Calculated properties

compound, space group, case, functional, remark, result, measured
Mo4SSe7, Cm, at 2 GPa, r²SCAN+rVV10, -, volume per atom 19.6 Å³ per atom, -
rock-salt CaS, -, (001)-plane biaxial strain: -0.75%, DFT-PBE, -, volume per atom 23.0 Å³ per atom, unstrained CaS (Fm-3m): volume = 23.03 Å³/atom (diffraction)
cubic NbMnCoAl, "F-43m, No. 216", -, SevenNet-0 (machine-learned potential), -, formation enthalpy -0.39 eV atom⁻¹, -
monoclinic Na3Cr3GeO8, "P2/m, No. 10", +1% uniaxial deformation along [010], DFT-PBEsol, -, calculated VBM–CBM gap 1.47 eV, -
tetragonal FeIr6Co, "P4/mmm, No. 123", -, DFT-PBE, not the ground state; doubtful, net spin moment 0.09 μB/atom, -
tetragonal Pb2TiSnO6, "P4mm, No. 99", (001)-plane biaxial strain: -1%, DFT-PBEsol, -, (001) out-of-plane strain 2.064 %, -
trigonal CoAg2Al3, "P3m1, No. 156", "-3% [1-100] uniaxial strain, lateral dimensions fixed", DFT-PBE, -, "near-Fermi-level density of states (DOS, window half-width ≈ 0.2 eV) 0.506 states/eV per atom; spin polarization near E_F -16.58 %; largest on-site spin moment 0.535 μB; strain energy per atom 6.769 meV per atom; tension-positive uniaxial stress -4.890 GPa", -
orthorhombic YNbO4, "Cmmm, No. 65", cell parameters taken from BiNbO4, HSE06@PBE, -, calculated direct band gap 4.331 eV, "unstrained YNbO4 (C2/c): band gap = 4.1 eV (powder, absorption edge and luminescence excitation)"
rhombohedral TiWCN, "R3m, No. 160", at 3 GPa, MS2, -, volume per atom 9.9 Å³ per atom, -
monoclinic YScAl2O6, "P2_1/c, No. 14", -, DFT-r2SCAN, -, m_e* 0.54 m₀, -
monoclinic Sn2GeSiO8, "Pm, No. 6", (001)-plane biaxial strain: +1.5%, DFT-PBE, -, unit-cell parameter a 4.622 Å; cell length b 3.087 Å; length of lattice vector c 9.110 Å; ρ_calc 5.955 g/cm³; ⟨d_NN⟩ 1.922 Å; shortest center-to-vertex distance in the Si coordination polyhedron 1.767 Å, -
bcc Zr, -, -, SCAN, -, "near-Fermi-level density of states (DOS, window half-width ≈ 0.2 eV) 1.676 states/eV per atom; avg. Fermi velocity v_F 4.058 10⁵ m/s", -
hexagonal CaCu5, "P6/mmm, No. 191", (0001)-plane biaxial strain: +1.5%, DFT-r2SCAN, -, unit-cell parameter a 5.145 Å; length of lattice vector c 3.938 Å; ρ_calc 6.580 g/cm³; ⟨d_NN⟩ 2.551 Å; shortest center-to-vertex distance in the Ca coordination polyhedron 2.971 Å; largest Ca–ligand distance in the first coordination shell 3.240 Å, "unstrained CaCu5 (CaCu5 type, P6/mmm): a = 5.092, c = 4.086 Å (at 83.1 at.% Cu)"
rhombohedral Bi2FeAlO6, "R3, No. 146", "(0001) biaxial strain, ε_∥ = +3%, ε_⊥ = 0", DFT-r2SCAN, not the ground state; doubtful, hole effective mass (harmonic mean over directions) 2.199 m₀, -
cubic LaTe, "Fm-3m, No. 225", cell parameters taken from YTe, LAK, -, "near-Fermi-level density of states (DOS, window half-width ≈ 0.2 eV) 0.566 states/eV per atom; avg. Fermi velocity v_F 7.870 10⁵ m/s", -
Pb2GeSe3, P-3m1, -, PET-OMAD-S (machine-learned potential), -, c44 44.99 GPa; polycrystalline Poisson's ratio ν (Hill average) 0.291; isotropic aggregate V_P 3.335 km/s; polycrystalline transverse sound velocity 1.811 km/s; Debye temperature from elastic constants 203.1 K, -